formula & space group & system & theory & remark & total magnetic moment per atom [μB/atom] & experimental value \\
\hline
rhombohedral Cu3Ni2 & No. 166 & uniaxially strained by +3% along [0001] & AM05 & doubtful & 0.00 & - \\
monoclinic CrO8RbSn3 & No. 8 & - & DFT-r2SCAN & - & 0.23 & - \\
trigonal AlCoPt2 & No. 156 & external pressure of 10 GPa & DFT-PBE & - & 0.31 & - \\
orthorhombic CuFe2O5Sr2 & No. 71 & - & DFT-r2SCAN & - & 0.00 & - \\
cubic Co3Mn & No. 221 & at the lattice parameters of TiCo3 & DFT-PBEsol & - & 1.67 & unstrained Co0.75Mn0.25 (alloy, Fm-3m): saturation moment per atom = 0.5 μB (magnetisation) \\
tetragonal F12MnP2 & No. 122 & - & DFT-r2SCAN & - & 0.33 & - \\
orthorhombic Cr3GeO8 & No. 47 & - & DFT-PBE & - & 0.50 & - \\
triclinic Ge2Mn2O8Sr & No. 1 & - & PBE+U & - & 0.61 & - \\
Mn3Al & I4/mmm & - & revPBE & - & 0.43 & - \\
VSnS4 & P3m1 & -2.25% biaxial strain in the (0001) plane & DFT (LDA) & - & 0.16 & - \\
hexagonal CoPd & No. 187 & - & DFT-PBE & - & 1.10 & CoPd (Fm-3m): saturation moment per atom = 1.16 μB (extrapolated to 0 K and infinite field, magnetic induction) \\
RuSbBr6 & P-31m & - & DFT (LDA) & doubtful: the smearing may have much effect on the result & 0.05 & - \\
monoclinic MnO6Se2 & No. 14 & - & DFT-r2SCAN & - & 0.33 & - \\
FeCoSn2 & P6/mmm & - & DFT-PBEsol & - & 0.44 & - \\
monoclinic MnNiP2S6 & No. 5 & ε_biax = -1.2% in the (001) plane & vdW-DF-C09 & - & 0.30 & - \\
rhombohedral AlCr2NbTe6 & No. 146 & - & LAK & - & 0.38 & - \\